Computed values

At the PW91 level, L10 MnGa (space group P4/mmm) shows a net moment of 1.23 μB/atom. According to GGA-PBEsol, cubic Ca2OsH6 (space group Fm-3m) (+2% biaxial strain in the (110) plane) has a lowest optical phonon at the zone centre (negative if imaginary) of 156.7 cm⁻¹. According to MACE-MPA-0 (machine-learned potential), rhombohedral LiAgBi2O6 (space group R32) has a bulk modulus of 93 GPa. According to GGA-PBEsol, an isolated sheet of InS (indium(II) sulfide) has a lowest optical phonon at the zone centre (negative if imaginary) of 42.59 cm⁻¹. At the PET-OMat-S (machine-learned potential) level, SnAs2Se4 (space group I-4m2) shows a lowest optical phonon at the zone centre (negative if imaginary) of -147.9 cm⁻¹. At the r²SCAN level, CoNiGe2 (space group Pmc21) (+2% biaxial strain in the (100) plane) shows a density of states within about 0.2 eV of the Fermi level of 0.358 states/eV per atom, an energy relative to the unstrained cell of 5.373 meV/atom and a mean in-plane stress, positive in tension of 2.794 GPa. According to GGA-PBEsol, LaTiNO2 (space group Pmma) has a volume of 12.1 Å³/atom. According to SevenNet-0 (machine-learned potential), tetragonal BaAl2HfO6 (space group I-42m) has a volume of 11.0 Å³/atom. At the PET-OMAD-S (machine-learned potential) level, rhombohedral CuSbS2 (copper antimony disulphide) (space group R-3m) shows a shear modulus (Hill average) of 21.96 GPa, a Young's modulus (Hill average) of 60.70 GPa, an elastic constant C11 of 110.2 GPa, an elastic constant C12 of 72.24 GPa, an elastic constant C13 of 71.41 GPa and an elastic constant C33 of 121.7 GPa. According to GGA-PBEsol, tetragonal Ge2ZrHfO6 (space group P4/mmm) (on the lattice of Ge2ZrTiO6) has a mean distance to the nearest neighbour of 2.146 Å and a mean distance from the Hf site to its 6 nearest neighbours of 1.985 Å. According to DFT-LDA, tetragonal Pb2FeTaO6 (lead ferrotantalate) (space group P4/mmm) (remark: not the ground state; doubtful: it includes the strain energy of another functional's geometry) has an energy of formation of -2.06 eV/atom. According to GGA-PBE, Si2GeO6 (space group C2) (-1.6% biaxial strain in the (010) plane) has a calculated band gap of 4.62 eV. At the PBE+D3(BJ) level, rhombohedral TiPS3 (space group R-3) (-1% biaxial strain in the (0001) plane) shows a calculated band gap of 0.00 eV. At the MACE-MPA-0 (machine-learned potential) level, MnP-type nickel monosilicide (space group Pnma) (+2.4% biaxial strain in the (001) plane) shows an energy relative to the unstrained cell of 10.07 meV/atom and a mean in-plane stress, positive in tension of 5.314 GPa. At the PET-OMat-S (machine-learned potential) level, rhombohedral InAuSb2 (space group R3m) shows a shear modulus (Hill average) of 6.72 GPa, a Young's modulus (Hill average) of 19.17 GPa, an elastic constant C11 of 60.52 GPa, an elastic constant C12 of 37.70 GPa, an elastic constant C13 of 35.97 GPa and an elastic constant C33 of 52.12 GPa. At the GGA-PBE level, an isolated sheet of ordered HfS0.25Se1.75 shows an ionization energy of 5.61 eV. According to MACE-MPA-0 (machine-learned potential), tetragonal AgNdO2 (space group I4_1/amd) has a lowest optical phonon at the zone centre (negative if imaginary) of -33.66 cm⁻¹. According to revPBE, orthorhombic PbHfO3 (lead hafnium oxide) (space group Amm2) has a calculated band gap of 2.78 eV. Experimentally, PbHfO3 (perovskite, Pbam) has a band gap of 3.4 eV (optical measurement). According to r2SCAN+rVV10, rhombohedral chromic chloride has a lowest optical phonon at the zone centre (negative if imaginary) of 118.6 cm⁻¹. According to vdW-DF-C09, anatase HfO2 (space group I41/amd) has a volume of 14.0 Å³/atom. Experimentally, HfO2 (P21/c) has a volume of 11.53 Å³/atom (diffraction). At the PW91 level, rhombohedral K4CrPtF12 (space group R-3m) (remark: doubtful) shows a density of states within about 0.4 eV of the Fermi level of 0.217 states/eV per atom and a spin polarisation near the Fermi level of 98.25 %. At the GGA-PBE level, hexagonal CrSi (chromium monosilicide) (space group P6_3/mmc) (spins ferromagnetic) shows a volume of 17.3 Å³/atom. Experimentally, CrSi (P213) has a volume of 12.33 Å³/atom (diffraction). According to DFT-LDA, GaTe (space group P63/mmc) (on the lattice of GaSe) has a calculated band gap of 0.00 eV. As measured, unstrained GaTe (layered, C2/m) has a band gap of 1.8 eV (0 K). According to PET-OMAD-S (machine-learned potential), orthorhombic WVGe2 (space group Pmm2) has a volume of 14.8 Å³/atom.